Calculated properties

| Compound | Space group | System | observed | Method | Result |
|---|---|---|---|---|---|
| Mg₂Cd₅STe₆ | R3m | +2.4% biaxial strain parallel to (0001), zero out-of-plane strain | - | HSE06 hybrid DFT | calculated smallest direct gap 1.248 eV; energy relative to the unstrained cell 10.64 meV/atom; mean in-plane stress, positive in tension 2.025 GPa |
| InAl₂N₃ | I-4m2 | under uniaxial strain of +3% in the [110] direction, other dimensions fixed | - | DD-r2SCANH | calculated smallest direct gap 3.191 eV |
| ordered NaLiCdSe₁.₅S₀.₅ | C2 | - | - | HISS+SOC | calculated smallest direct gap 2.300 eV |
| zinc-blende AlP | F-43m | +0.5% equibiaxial strain in (110) | unstrained AlP (zincblende, F-43m): smallest direct gap 3.62 eV (300 K, excitonic gap, photoluminescence) | TASK | calculated smallest direct gap 4.727 eV |
| SnO | Pmn21 | +1.5% shear strain between [100] and [010] | unstrained SnO (P4/nmm): smallest direct gap 2.27 eV | HISS | calculated smallest direct gap 3.075 eV |
| Zn₂GeO₄ | I-42m | cell parameters taken from Zn₂SiO₄ | unstrained Zn2GeO4 (R-3): band gap 4.4 eV (powder, diffuse reflectance) | HSE06 hybrid DFT | calculated smallest direct gap 4.082 eV |
| ordered In₀.₅Al₀.₅N | P3m1 | +1% equibiaxial strain in (11-20) | In0.5Al0.5N (alloy, wurtzite, P63mc): optical gap 2.56 eV (film, sputtered on sapphire, degenerate n-type 10^20-10^21 cm-3, Burstein-Moss shifted) | GW (G₀W₀@r2SCAN) | calculated smallest direct gap 2.002 eV |
| PtZnGe₄N₄ | P4₂/mcm | - | - | HISS | calculated smallest direct gap 3.072 eV; hole mass (harmonic mean over directions) 1.630 m_e |
| MgGeN₂ | P3m1 | - | MgGeN2 (Pna21): band gap 4.28 eV (film, optical transmittance) | GLLB-SC | calculated smallest direct gap 1.306 eV |
| ordered In₀.₂₅Al₀.₇₅P₀.₇₅Sb₀.₂₅ | Amm2 | - | - | M05-2X | calculated smallest direct gap 2.771 eV |
| RbNaOsO₄ | I-4 | - | - | HSE06 hybrid DFT | calculated smallest direct gap 2.687 eV |
| BaHOI | P6₃mc | external pressure of 1.5 GPa | - | HSE06 hybrid DFT | calculated smallest direct gap 5.095 eV |
| NaAgCdGeO₄ | I-4 | - | - | evGW0@PBEsol | calculated smallest direct gap 2.389 eV |
| RbNa₂H₃ | Immm | - | - | LMBJ | calculated smallest direct gap 6.063 eV |
| TaRuP | F-43m | cell parameters taken from TaRuAs | - | DFT-LDA | calculated smallest direct gap 1.226 eV |
| Li2BaCaSb2 | P-3m1 | - | - | DFT (PBEsol) | calculated smallest direct gap 0.670 eV |
| Al₆WO₁₂ | R-3 | - | - | DSH | calculated smallest direct gap 5.903 eV |
| Ti₂Rh₂BiAs | P-4m2 | - | - | r2SCAN+D3(BJ) | calculated smallest direct gap 0.911 eV |
| LaAuSe₂ | C2/m | -1% equibiaxial strain in (001) | - | DFT-LDA | calculated smallest direct gap 0.908 eV |
| Ba₃ZnN₂O | P4/mmm | - | - | DFT-LDA | calculated smallest direct gap 0.407 eV |
| MgSiPAs | I212121 | - | - | HSE06 hybrid DFT | calculated smallest direct gap 1.884 eV |
| ordered Sc₀.₂₅In₀.₂₅Al₀.₅N | R-3m | external pressure of 7.5 GPa | - | HSE06 hybrid DFT | calculated smallest direct gap 3.630 eV |
| MgTe | R3m | external pressure of 0.5 GPa | MgTe (F-43m) at ambient pressure: band gap 3.5 eV (quoted in the Experimental column of Table 1) | HSE06 hybrid DFT | calculated smallest direct gap 3.345 eV |
| beta-HfMo₂O₈ | - | +1% equibiaxial strain in (001) | - | DFT (PBEsol) | calculated smallest direct gap 2.992 eV |
| SnZn3SSe3 | Pmm2 | - | - | SCAN0 | calculated smallest direct gap 2.451 eV |
| NaLiRaSnSe₄ | I-4 | under uniaxial strain of +3.6% in the [001] direction, other dimensions fixed | - | TASK | calculated smallest direct gap 2.974 eV |
| LaYTa₂O₈ | P2 | +2.4% equibiaxial strain in (001) | - | DD-RSH-CAM | calculated smallest direct gap 7.060 eV |
| RbO₃Cl | P2₁/m | - | - | PBE0-1/3 | calculated smallest direct gap 9.119 eV |
| HgMoF6 | R-3m | - | - | HISS | calculated smallest direct gap 1.478 eV |
| zinc-blende Si₀.₅Ge₀.₅ | - | - | - | HSE03 | calculated smallest direct gap 2.417 eV |
| cinnabar HgTe | - | +2% equibiaxial strain in (11-20) | unstrained HgTe (F-43m): band gap 0 eV (a semimetal, at an unstated temperature) | HSE06 hybrid DFT | calculated smallest direct gap 1.692 eV; energy relative to the unstrained cell 1.407 meV/atom; mean in-plane stress, positive in tension 0.365 GPa |
| Ag2CdI4 | I-42m | +2.4% biaxial strain in the (100) plane | - | r2SCAN meta-GGA | calculated smallest direct gap 2.213 eV |